Task: estimate the r2SCAN+D4 result for AlAs (remark: without LO-TO splitting).
Answer: highest zone-center phonon frequency 362 cm-1
As measured, AlAs (F-43m) has a highest zone-centre phonon of 363 cm⁻¹ (zinc blende, Raman).

Q: What does r2SCAN+D4 give for cubic BaF2 (remark: without LO-TO splitting)?
A: The highest zone-center phonon frequency is 245 cm-1.
In experiments on it, the highest zone-centre phonon is 240.9 cm⁻¹ (fluorite, single crystal, 300 K, Raman spectroscopy).